According to r2SCAN, sphalerite-type CdSe has a Poisson's ratio (Voigt–Reuss–Hill average) of 0.367, an aggregate compressional wave velocity VP of 3.628 km/s, a S-wave velocity of the polycrystalline material of 1.662 km/s and a Debye temperature derived from elastic moduli of 181.7 K. Experiment gives CdSe (P63mc) a Poisson's ratio of 0.37, a longitudinal speed of sound of 3.57 km/s (single crystal, low temperature, resonant Brillouin scattering), a transverse speed of sound of 1.622 km/s (polycrystal, 295 K, ultrasonic pulse-echo) and a Debye temperature of 181 K.
At the PBEsol level, intermetallic BaSrPdAg in No. 38 shows a Poisson's ratio (Voigt–Reuss–Hill average) of 0.293, an aggregate compressional wave velocity VP of 2.988 km/s, a S-wave velocity of the polycrystalline material of 1.618 km/s and a Debye temperature derived from elastic moduli of 173.5 K.
According to PBEsol, the strontium aluminum vanadium oxide Sr₂AlVO₆ in No. 225 has a Poisson's ratio (Voigt–Reuss–Hill average) of 0.236, an aggregate compressional wave velocity VP of 8.034 km/s, a S-wave velocity of the polycrystalline material of 4.722 km/s and a Debye temperature derived from elastic moduli of 703.3 K.
At the r2SCAN level, L12 TiAl₃ shows a Poisson's ratio (Voigt–Reuss–Hill average) of 0.221, an aggregate compressional wave velocity VP of 8.018 km/s, a S-wave velocity of the polycrystalline material of 4.797 km/s and a Debye temperature derived from elastic moduli of 634.4 K. In the lab, TiAl3 (I4/mmm) shows a Poisson's ratio of 0.196 (ultrasonic pulse echo) and a Debye temperature of 681 K (single crystal, 295 K, from elastic constants, ultrasonic velocities).
According to PBEsol, intermetallic MgZr₂Ta in No. 65 has a Poisson's ratio (Voigt–Reuss–Hill average) of 0.323, an aggregate compressional wave velocity VP of 4.148 km/s, a S-wave velocity of the polycrystalline material of 2.119 km/s and a Debye temperature derived from elastic moduli of 257.0 K.
At the PBEsol level, the lithium scandium iridium arsenide LiScIrAs in No. 216 shows a Poisson's ratio (Voigt–Reuss–Hill average) of 0.315, an aggregate compressional wave velocity VP of 4.787 km/s, a S-wave velocity of the polycrystalline material of 2.490 km/s and a Debye temperature derived from elastic moduli of 339.0 K.
At the r2SCAN level, Sc₄P₃Se in No. 221 shows a Poisson's ratio (Voigt–Reuss–Hill average) of 0.219, an aggregate compressional wave velocity VP of 7.154 km/s, a S-wave velocity of the polycrystalline material of 4.290 km/s and a Debye temperature derived from elastic moduli of 528.1 K.
According to PBEsol, MnNiIrSn in Pmmm has a Poisson's ratio (Voigt–Reuss–Hill average) of 0.309, an aggregate compressional wave velocity VP of 4.957 km/s, a S-wave velocity of the polycrystalline material of 2.606 km/s and a Debye temperature derived from elastic moduli of 357.6 K.